Q: What does PBE+D3(BJ) give for Bi$_{2}$Sb$_{4}$Se$_{2}$Te$_{7}$ [C2/m] (+1.6% [010] uniaxial strain)?
A: The a is 22.00 Å, the b is 4.311 Å, the c-axis length is 10.08 Å, the crystal density is 6.988 g/cm^3, the average nearest-neighbor distance is 3.007 Å and the shortest center-to-vertex distance in the Sb coordination polyhedron is 2.967 Å.

Task: estimate the r²SCAN result for a two-dimensional (2D) nanosheet of platinum diselenide (PtSe$_{2}$).
Answer: wavenumber of the lowest-lying optical phonon at the Brillouin zone centre (negative if imaginary) 176.0 cm-1

Task: estimate the rev-vdW-DF2 result for Al$_{3}$B$_{3}$N$_{5}$As [P3m1].
Answer: formation energy from the elements -0.29 eV atom⁻¹

Q: What does PBE give for Sr$_{2}$ZrGeO$_{6}$ [C2/m]?
A: The mean bond length between the Ge site and its 6 nearest neighbours is 1.929 Å.

Q: What does GW (G₀W₀@PBE) give for SnSi$_{3}$ (tin silicide) [P$\bar{4}$m2]?
A: The theoretical band gap is 0.60 eV.

Q: What does MACE-MPA-0 (machine-learned potential) give for Ga$_{2}$AlAs$_{3}$ (gallium aluminum arsenide) [Cm]?
A: The formation energy from the elements is -0.40 eV atom⁻¹.

Q: What does LAK give for K$_{2}$SnWO$_{6}$ (potassium tin tungsten oxide) [Fm$\bar{3}$m] (remark: doubtful)?
A: The conduction-band effective mass is 1.90 m_e.

Task: estimate the LDA result for In2GaAs3 [C2221] (remark: doubtful: it includes the strain energy of another functional's geometry).
Answer: formation energy from the elements -0.21 eV atom⁻¹

Q: What does PBE give for HZO (HfZrO$_{4}$) [I4$_{1}$/a] (-0.5% [001] uniaxial strain)?
A: The a is 5.102 Å, the c-axis length is 10.46 Å, the crystal density is 8.143 g/cm^3, the average nearest-neighbor distance is 2.067 Å, the shortest center-to-vertex distance in the O coordination polyhedron is 2.064 Å and the d$_{max}$ from O to its first coordination shell is 2.083 Å.

In experiments on unstrained Cs3Sb2Cl9 (P321), the optical gap is 2.86 eV (single crystal, 295 K, UV-vis absorption edge).
Task: estimate the GLLB-SC result for α-Cs3Sb2Cl9 [P321] (-2.25% biaxial strain in the (11-20) plane).
Answer: theoretical band gap 3.73 eV

Task: estimate the RPBE result for MgZn$_{4}$O$_{5}$ (magnesium zinc oxide) [I$\bar{4}$] (remark: doubtful: it includes the strain energy of another functional's geometry).
Answer: formation energy from the elements -1.50 eV atom⁻¹

Q: What does PBEsol give for CoPdGe$_{2}$ (cobalt palladium germanide) [Pmn2$_{1}$] (-1.5% [100] uniaxial strain)?
A: The d$_{max}$ from Pd to its first coordination shell is 2.906 Å and the average transverse strain is 0.617 %.

Task: estimate the LDA result for Sr$_{3}$Ru$_{2}$SnO$_{9}$ (strontium ruthenium tin oxide) [P4/mmm].
Answer: theoretical band gap 0.00 eV

Task: estimate the PBEsol result for Mo$_{6}$PtAl intermetallic [Pm$\bar{3}$] (-1% [001] uniaxial strain).
Answer: strain-induced change in total energy 2.301 meV per atom and uniaxial stress (tension positive) -4.693 GPa

Task: estimate the PBEsol result for Sc$_{2}$AlN$_{3}$ (scandium aluminum nitride) [P$\bar{3}$m1] (+1.6% [0001] uniaxial strain).
Answer: wavenumber of the lowest-lying optical phonon at the Brillouin zone centre (negative if imaginary) 177.1 cm-1

Q: What does rigid-ion Morse (force field) give for Ca$_{5}$Zn$_{2}$O$_{7}$ (calcium zinc oxide) [C2/m] (remark: without LO-TO splitting)?
A: The highest optical phonon frequency at Γ is 611 cm-1.

Q: What does PET-OMAD-S (machine-learned potential) give for In8P7As [Cm]?
A: The formation energy from the elements is -0.10 eV atom⁻¹.

Task: estimate the PBEsol result for CoCuAl$_{2}$ intermetallic [P4/mmm].
Answer: net magnetization 0.08 μ_B/atom

Q: What does PW91 give for Ta$_{2}$Al$_{3}$C$_{4}$ (tantalum aluminum carbide) [P6$_{3}$/mmc]?
A: The theoretical band gap is 0.00 eV.

Task: estimate the MACE-MPA-0 (machine-learned potential) result for Al$_{4}$PAs$_{2}$Sb [R3m].
Answer: Voigt–Reuss–Hill shear modulus 33.13 GPa, Hill Young's modulus E$_{H}$ 86.71 GPa, single-crystal elastic constant C11 124.7 GPa, single-crystal elastic constant C12 52.34 GPa, single-crystal elastic constant C13 47.49 GPa and single-crystal elastic constant C33 135.6 GPa

In experiments on Na2PtO2 (Immm), the volume is 13.71 Å³/atom (diffraction).
Task: estimate the PBE result for Na$_{2}$PtO$_{2}$ (sodium platinum oxide) [Immm].
Answer: V/N 14.1 A^3/atom

Task: estimate the MACE-MPA-0 (machine-learned potential) result for LaLuSc$_{2}$O$_{6}$ (lanthanum lutetium scandium oxide) [R32].
Answer: wavenumber of the lowest-lying optical phonon at the Brillouin zone centre (negative if imaginary) -152.7 cm-1

Task: estimate the PET-OMAD-S (machine-learned potential) result for half-Heusler MgCuBi (remark: without LO-TO splitting).
Answer: highest optical phonon frequency at Γ 193 cm-1

In experiments on Mn2SeTe (alloy, P63mc), the band gap is 2.7 eV (film, UV-visible optical transmission).
Q: What does r²SCAN give for Mn$_{2}$SeTe [P2/m] (+1.5% [001] uniaxial strain)?
A: The theoretical band gap is 0.72 eV.

Q: What does PW91 give for Co$_{4}$MgGe (cobalt magnesium germanide) [P$\bar{6}$m2]?
A: The net magnetization is 0.55 μ_B/atom.

Task: estimate the PBE+D3(BJ) result for SnMgO$_{2}$ (tin magnesium oxide) [P4mm] (at 8 GPa).
Answer: V/N 14.0 A^3/atom

Task: estimate the PBEsol result for disodium tungstate (Na$_{2}$WO$_{4}$) [Fd$\bar{3}$m] (ε = -4.5% along [111], all other strain components zero) (remark: doubtful).
Answer: direction-averaged hole mass m$_{h}$ (harmonic mean) 4.334 m_e

Q: What does PBE give for In$_{2}$PAs [Pmn2$_{1}$] (-1% [100] uniaxial strain)?
A: The strain-induced change in total energy is 0.788 meV per atom and the uniaxial stress (tension positive) is -0.779 GPa.

Task: estimate the PBEsol result for Ti8Mo4CN3 [P-3m1].
Answer: V/N 12.9 A^3/atom

Q: What does PET-OMAD-S (machine-learned potential) give for a two-dimensional (2D) nanosheet of Tl$_{2}$ClI (in-plane strain: +6%, biaxial) (remark: without LO-TO splitting)?
A: The highest optical phonon frequency at Γ is 163 cm-1.

Q: What does PBE give for Pb$_{2}$HfZrO$_{6}$ (lead hafnium zirconium oxide) [P4/mmm] (remark: doubtful: it includes the strain energy of another functional's geometry)?
A: The formation energy from the elements is -2.44 eV atom⁻¹.

Task: estimate the PBE result for BeZn$_{2}$ intermetallic [Amm2].
Answer: formation energy from the elements 0.17 eV atom⁻¹